{"formula": "xenon difluoride", "sg": "#139", "case": "pressurized to 4 GPa", "xc": "B1WC", "calculated E_g^dir [eV]": 3.940}
{"formula": "silicon carbide", "sg": "#156", "case": "+2% (112̄0) biaxial strain", "measured": "unstrained SiC (3C, F-43m): smallest direct gap 6.0 eV (298 K)", "xc": "evGW0@r2SCAN", "calculated E_g^dir [eV]": 3.899}
{"formula": "C₁₂H₁₂N₂Se₂", "sg": "#2", "case": "pressurized to 3 GPa", "xc": "HISS+SOC", "calculated E_g^dir [eV]": 3.238}
{"formula": "tungsten trisulfide", "sg": "#60", "case": "pressurized to 1.5 GPa", "xc": "HSE06+D3(BJ)", "calculated E_g^dir [eV]": 1.303}
{"formula": "Pb₂Sn₄Zn₂SeS₇", "sg": "#1", "xc": "DFT-HSE06", "calculated E_g^dir [eV]": 1.670}
{"formula": "Rb₂TeCl₄Br₂", "sg": "#139", "case": "ε_[110] = +0.8%, uniaxial", "xc": "DFT-r2SCAN", "calculated E_g^dir [eV]": 2.751}
{"formula": "Sr₂CaSn₃O₉", "sg": "#6", "xc": "DFT-PBEsol", "calculated E_g^dir [eV]": 2.291}
{"formula": "K₂CdSiS₄", "sg": "#121", "case": "same cell size and shape as Ag₂CdSiS₄", "xc": "DFT-HSE06", "calculated E_g^dir [eV]": 3.463}
{"formula": "Cs₂InBiI₆", "sg": "#225", "case": "+3% (111) biaxial strain", "xc": "DFT-HSE06", "calculated E_g^dir [eV]": 1.158, "strain energy [meV/atom]": 3.652, "mean in-plane normal stress in the tension-positive convention [GPa]": 0.371}
{"formula": "Pb₃HgSe₄", "sg": "#1", "xc": "SCAN", "calculated E_g^dir [eV]": 0.779}
{"formula": "SiS", "sg": "Cmc21", "case": "+2.25% uniaxial strain along [100]", "xc": "TM", "remark": "doubtful: the gap is so narrow that the bands may be crossed or inverted", "calculated E_g^dir [eV]": 0.173}
{"formula": "nitrogen", "sg": "#71", "measured": "N2 (Pa-3): optical gap 8.5 eV (film, 6 K, VUV absorption)", "xc": "MS0", "calculated E_g^dir [eV]": 8.407}